At the rev-vdW-DF2 level, Ge2SeTe (space group Pmn21) shows a volume of 25.8 Å³ per atom.
At the WC level, MgCdZn4Se6 (space group P3m1) shows a volume of 24.5 Å³ per atom.
At the r2SCAN+D3(BJ) level, Hf2 S1 Se7 V2 (space group P3m1) shows a volume of 22.4 Å³ per atom.
According to MACE-MPA-0+D3(BJ) (machine-learned potential), S (space group P3221) has a volume of 25.7 Å³ per atom. In experiments on S (Fddd), the volume is 25.32 Å³/atom (diffraction).